When MnFe in Cmmm, orthorhombic ((010) biaxial strain, ε$_{∥}$ = +2.4%, ε$_{⊥}$ = 0) is calculated with r²SCAN (remark: doubtful: it relaxed to a cell whose proportions differ from the given one's by over 8%), the net magnetic moment is 3.2 μB/atom.
When UCo$_{4}$Pb in F-43m, cubic is calculated with PBEsol, the volume is 14 Å³/atom.
We ran PBEsol on Ba$_{2}$Ir$_{4}$In$_{3}$Ga in P-4m2, tetragonal (remark: doubtful) and found that its density of states within about 0.2 eV of the Fermi level is 0.475 states/eV per atom.
When MnN in I4/mmm, tetragonal is calculated with HSE06, the density of states within about 0.4 eV of the Fermi level is 0.183 states/eV per atom and the largest spin moment on one atom is 3.740 μB. Experiment gives MnN (θ, tetragonally distorted rocksalt, I4/mmm) an ordered moment of 3.3 μB (for Mn, 298 K, neutron powder diffraction).
When Ru3Ni2 in R-3m (on the lattice of Co3Ni2) is calculated with SCAN+rVV10, the net magnetic moment is 0.2 μB/atom.
When rutile TiO$_{2}$ is calculated with SevenNet-0+D3(BJ) (machine-learned potential), the formation energy is -3.1 eV/atom. Experimentally, it has a formation enthalpy of -225 kcal/mol (rutile, 298 K).
We ran MACE-MPA-0 (machine-learned potential) on Be$_{3}$Mg$_{3}$SeTe$_{5}$ in P3m1, trigonal and found that its formation energy is -0.6 eV/atom.
When MnCu$_{5}$ in Amm2, orthorhombic is calculated with r²SCAN (remark: not the ground state), the volume is 12 Å³/atom.
When C2H6Cd in P21/c (at 2 GPa) is calculated with PET-OMAD-S+D3(BJ) (machine-learned potential) (remark: without LO-TO splitting), the highest zone-center phonon frequency is 3085 cm-1.
We ran v2-sregTM on La2YO2 in I4/mmm and found that its density of states within about 0.2 eV of the Fermi level is 1.221 states/eV per atom.
When Mo$_{3}$Ru$_{3}$AgAl in Pmm2, orthorhombic (+4.5% [010]/[001] shear strain) is calculated with AM05, the computed band gap is 0.0 eV.
When MnOsSi$_{2}$ in P2$_{1}$, monoclinic is calculated with r²SCAN, the density of states within about 0.2 eV of the Fermi level is 0.235 states/eV per atom and the largest spin moment on one atom is 3.032 μB.
We ran PET-OMat-S (machine-learned potential) on TaPt4Al5 in P4/mmm and found that its bulk modulus is 174 GPa.
We ran r²SCAN on NbNi in P4/mmm and found that its formation energy is -0.1 eV/atom. Experiment gives NbNi (phase not stated) a formation enthalpy of -45.2 kJ/mol.
We ran rSCAN on cubic perovskite LaCuO$_{3}$ and found that its computed band gap is 0.0 eV.
We ran MS2 on MgSc$_{4}$Ir$_{2}$ in R-3m, rhombohedral and found that its density of states within about 0.2 eV of the Fermi level is 0.849 states/eV per atom.
We ran MACE-MPA-0 (machine-learned potential) on Y3Co2Sn3 in C2/m and found that its lowest optical phonon at the zone centre (negative if imaginary) is 57.32 cm⁻¹.
We ran MS-B86bl on Ca$_{2}$Ti$_{2}$As$_{2}$OCl$_{2}$ in I4/mmm, tetragonal and found that its net magnetic moment is 0.1 μB/atom.
When parawollastonite-type CdSiO$_{3}$ (uniaxially strained by -2% along [010]) is calculated with PET-OMat-S+D3(BJ) (machine-learned potential), the energy relative to the unstrained cell is 2.647 meV/atom and the uniaxial stress, positive in tension is -3.257 GPa.
When Ge$_{7}$Si in Cm, monoclinic is calculated with r²SCAN, the computed smallest direct gap is 0.536 eV.
When C$_{20}$H$_{14}$F$_{4}$O$_{4}$ in P-1, triclinic is calculated with r²SCAN+D3(BJ) (remark: without LO-TO splitting), the highest zone-center phonon frequency is 3242 cm-1.
When C$_{4}$H$_{4}$O$_{2}$ in P2$_{1}$, monoclinic is calculated with r²SCAN+D3(BJ), the volume is 10 Å³/atom. As measured, it has a volume of 10.37 Å³/atom (118 K, diffraction).
We ran MS1 on SnSiP2 in I-42d and found that its density of states within about 0.2 eV of the Fermi level is 0.084 states/eV per atom.
We ran optB88-vdW on Ti$_{2}$TaCu$_{6}$ in P6/mmm, hexagonal and found that its volume is 13 Å³/atom.
We ran LAK on YPt$_{5}$As in P4/mmm, tetragonal and found that its density of states within about 0.2 eV of the Fermi level is 0.273 states/eV per atom.
We ran OFR2 on AgMnTe2 in R3m (remark: not the ground state) and found that its computed band gap is 0.0 eV.
When In$_{4}$Pd$_{2}$GaAl in P-6m2, hexagonal is calculated with PBEsol, the volume is 20 Å³/atom.
We ran PET-OMAD-S (machine-learned potential) on Mg$_{5}$Cd in Amm2, orthorhombic and found that its bulk modulus is 39 GPa.
When C$_{2}$H$_{6}$Br$_{2}$SSe in P2$_{1}$/c, monoclinic is calculated with rVV10 (remark: without LO-TO splitting), the highest zone-center phonon frequency is 3087 cm-1.
We ran HSE06 on Sr$_{2}$NiO$_{3}$F in P4/nmm, tetragonal and found that its volume is 13 Å³/atom.
We ran PBEsol on Sn$_{2}$HgZn$_{2}$Te$_{5}$ in R3m, rhombohedral and found that its volume is 34 Å³/atom.
When C8H2F4Se4 in C2/m (at 4.5 GPa) is calculated with PET-MAD-S 1.6+D3(BJ) (machine-learned potential), the volume is 14 Å³/atom.